Calculated properties

Hf3Zr3C2N2 in R-3, 2 + 2 superlattice
functional: PET-OMat-S (machine-learned potential)
G_VRH: 102.9 GPa
Young's modulus E in the Hill approximation: 260.6 GPa
stiffness matrix element C11: 322.5 GPa
stiffness matrix element C12: 121.0 GPa
stiffness matrix element C13: 111.2 GPa
stiffness matrix element C33: 338.4 GPa

SiGe in P-6m2
functional: GFN1-xTB (tight binding)
mean atomic volume: 23.2 Å^3/atom

tungsten telluride WTe₂, free-standing 2D crystal, two layers, turned 180°, Te over a hollow
functional: HSE06
calculated minimum direct energy gap: 1.630 eV

monoclinic ordered GeTe₀.₅S₁.₅ in C2, monoclinic
functional: PBE
average distance from Ge to its 3 nearest neighbors: 2.264 angstrom

rock-salt BaSe in Fm3̄m, cubic
functional: GW (G0W0@PBEsol)
calculated bandgap energy: 3.04 eV
lab value: band gap 3.42 eV (NaCl type, single crystal, 2 K, indirect, X conduction band to Γ valence band)

Ru in Fm-3m
functional: PBEsol
density of states N(E) averaged over approximately EF ± 0.4 eV: 1.049 states/eV per atom

orthorhombic ordered Zr₀.₅Ti₀.₅Ge in Amm2, orthorhombic
functional: PET-MAD-S 1.6 (machine-learned potential)
bulk modulus K: 109 GPa

orthorhombic CoNiGeSi in Pmm2, orthorhombic
functional: rSCAN
density of states N(E) averaged over approximately EF ± 0.4 eV: 0.510 states/eV per atom

WSiC2 in P63mc
functional: PBE
formation enthalpy: 0.30 eV atom⁻¹

trigonal Ir-Ni-Pt-Cu compound IrNiPtCu₃ in P3m1, trigonal, 1 + 1 superlattice
functional: PBE
magnetization M: 0.16 μB/atom

TaWSe2S2 in P-6m2, 2 + 2 superlattice
functional: LDA
remark: doubtful
density of states N(E) averaged over approximately EF ± 0.4 eV: 0.387 states/eV per atom

ordered GaTe₀.₅Se₀.₅, free-standing 2D crystal, two layers, parallel, Te over Ga
functional: r2SCAN+rVV10
remark: doubtful
ionization potential: 5.76 eV

indium telluride InTe, free-standing 2D crystal, two layers, parallel, Te over Te
functional: PET-OMAD-S+D3(BJ) (machine-learned potential)
binding energy per unit area between the two layers: 0.306 J/m²

orthorhombic NbWGe₂Si₂ in Cmmm, orthorhombic
functional: SCAN
remark: doubtful: it includes the strain energy of another functional's geometry
formation enthalpy: -0.22 eV atom⁻¹

monoclinic scandium aluminum indium nitride ScAlIn₂N₄ in P2/m, monoclinic, 1 + 1 superlattice
functional: PBE
mean atomic volume: 11.5 Å^3/atom

VPO3, sheet, two layers, parallel, O over a deeper O
functional: HSE06
remark: doubtful
largest local magnetic moment (spin contribution): 2.327 Bohr magnetons

lead iodide PbI₂, free-standing 2D crystal, two layers, turned 180°, I over I
functional: PBE+D3(BJ)
binding energy per unit area between the two layers: 0.118 J/m²

hexagonal lanthanum cerium bromide LaCeBr₆ in P6̄, hexagonal
functional: PBE
mass per unit volume: 4.914 g/cc
mean nearest-neighbour (NN) spacing: 3.075 angstrom
cell parameter a: 8.181 angstrom
lattice constant c: 4.422 angstrom
average distance from Br to its 11 nearest neighbors: 3.506 angstrom

MnCoPt3Ni3 in Pmmm, 2 + 2 superlattice
functional: PBEsol
density of states N(E) averaged over approximately EF ± 0.4 eV: 1.171 states/eV per atom
electron spin polarization in an energy window around EF: -28.39 %
largest local magnetic moment (spin contribution): 3.384 Bohr magnetons

trigonal AlBNAs in P3m1, trigonal
functional: PBE
direction-averaged hole mass mh (harmonic mean): 0.318 m0
G_VRH: 102.2 GPa
Young's modulus E in the Hill approximation: 248.1 GPa
stiffness matrix element C11: 323.9 GPa
stiffness matrix element C12: 69.51 GPa
stiffness matrix element C13: 46.24 GPa

tin oxide SnO₂, free-standing 2D crystal, two layers, turned 180°, O over Sn
functional: HSEsol
calculated minimum direct energy gap: 4.019 eV

orthorhombic ZrSnSi₄C₂Ge₄ in Pmm2, orthorhombic, 2 + 2 superlattice
functional: TPSS
remark: doubtful
density of states N(E) averaged over approximately EF ± 0.4 eV: 0.339 states/eV per atom

tetragonal ordered Sn₀.₇₅Si₀.₁₂₅Ge₀.₁₂₅ in P4̄m2, tetragonal, 1 + 1 superlattice
functional: PBEsol
Debye temperature derived from elastic moduli: 229.6 K

polar orthorhombic HfO₂ in Pca2₁, orthorhombic
functional: PET-OMAD-S+D3(BJ) (machine-learned potential)
mean atomic volume: 10.8 Å^3/atom
lab value: HfO2 (P21/c): volume 11.53 Å³/atom (diffraction)